DFT results

## CoCuInBi (space group Pmc2_1)
MACE-MPA-0 (machine-learned potential) results
volume: 18.5 Å³ per atom

## ThAsS (space group P4/nmm), (100) surface plane, 9.9 Å thick film
DFT (r2SCAN) results
mean distance to the nearest neighbour: 2.834 Å
distance between the film's outermost nuclei: 8.620 Å
shortest distance between two atoms: 2.748 Å

## Mn3V3Si2 (space group Pn-3m)
DFT-PBEsol results
remark: doubtful
formation energy: -0.30 eV per atom

## CeO (space group Fm-3m)
hybrid DFT (HSE06) results
density of states within about 0.4 eV of the Fermi level: 0.455 states/eV per atom

## stannite Cu2HgGeS4 (space group I-42m), P substituting for Hg, 1 in 4
r2SCAN+D3(BJ) results
net spin moment of the cell: 1 μB
largest spin moment on one atom: 0.312 μB

## ZrCd3 (space group Pm-3m), (111) surface plane, 12.5 Å thick film
hybrid DFT (HSE06) results
calculated band gap: 0.00 eV

## Ti4Mo3 (space group Cm)
DFT-PBEsol results
volume: 15.7 Å³ per atom

## Sc2ZnGa, (110) film, about 9 Å thick, with In for the outermost Ga
DFT-PBEsol results
work function: 3.96 eV

## Ni9Si2Sb (space group P4/mmm), neutral vacant Sb site (Va_Sb), 48 atoms per supercell, pure elements as reference
PET-OMat-S (machine-learned potential) results
formation energy: 1.87 eV

## monocalcium aluminate (space group P2_1/m), (010) surface plane, 5.7 Å thick film
hybrid DFT (HSE06) results
surface energy: 1.02 J/m²

## Pb5S2SeTe2 (space group Imm2), (010) surface, 6.2 Å film
DFT-PBEsol results
surface energy: 0.15 J/m²

## Ta8Zn (space group I4/mmm), (110) surface plane, 13.6 Å thick film
vdW-DF2 results
density of states within about 0.2 eV of the Fermi level: 0.980 states/eV per atom

## CaLaNi4In2 (space group Pmm2), neutral antisite Ni on the Ca sublattice (Ni_Ca), 32 atoms per supercell, pure elements as reference
BLYP results
remark: doubtful: it includes the strain energy of another functional's geometry
formation energy: 1.79 eV

## HfNi6Sn (space group P4/mmm), neutral antisite Sn on the Hf sublattice (Sn_Hf), 32-atom host supercell
MS-B86bl results
density of states within about 0.4 eV of the Fermi level: 0.654 states/eV per atom

## Cs6Tl3Ti3Br16Cl2 (space group Cm), near pair
hybrid DFT (HSE06) results
remark: doubtful
calculated widest gap near the Fermi level: 2.626 eV

## Ba2MgAl3Ge4 (space group C222), Cd substituting for Al (5-fold site), 1 in 9
DFT (r2SCAN) results
substitution energy: 0.01 eV

## angelellite (Fe4As2O11) (space group P-1)
hybrid DFT (HSE06) results
remark: not the ground state
largest spin moment on one atom: 4.261 μB
measured: ordered moment 3.34 μB (for Fe, neutron powder diffraction)

## BaMgPF (space group P4/nmm), neutral vacant Mg site (Va_Mg), 64-atom host supercell
hybrid DFT (HSE06) results
calculated widest gap near the Fermi level: 1.841 eV
net spin moment of the cell: 2 μB
largest spin moment on one atom: 0.179 μB

## dirubidium oxide (space group R-3m), neutral interstitial H atom (H_i), 24-atom host supercell
hybrid DFT (HSE06) results
calculated widest gap near the Fermi level: 0.303 eV
calculated gap between filled and empty levels: 0.000 eV

## K2Na3AuO4 (space group C2/m), Ca atom occupying a K lattice site (Ca_K), 1/6 substitution
DFT (LDA) results
remark: doubtful: the moment doesn't fit the electron count, so bands are partly filled on this k-mesh
net spin moment of the cell: 0.540 μB
largest spin moment on one atom: 0.099 μB

## Ba2VS4 (space group P2_1/m)
DFT (r2SCAN) results
lattice constant a: 6.841 Å
lattice constant b: 6.685 Å
lattice constant c: 8.978 Å
density: 3.884 g/cm³
mean distance to the nearest neighbour: 2.477 Å
β of the conventional cell: 109.0 °

## MnCr2Se4 (space group P-1), neutral antisite Cr on the Mn sublattice (Cr_Mn), 28-atom host supercell
DFT-PBEsol results
mean outward shift of the defect site's first shell of neighbours: -0.027 Å
largest shift of a host atom: 0.041 Å

## ordered Mg0.5Zn0.5HfPt2 (space group R-3m), (10-10) surface plane, 6.5 Å thick film
DFT-PBEsol results
work function: 4.00 eV

## Nb7Mn6 (space group R-3m), (10-11) surface plane, 4.2 Å thick film
DFT-PBEsol results
density of states within about 0.2 eV of the Fermi level: 1.519 states/eV per atom
spin polarisation near the Fermi level: -14.37 %
largest spin moment on one atom: 3.160 μB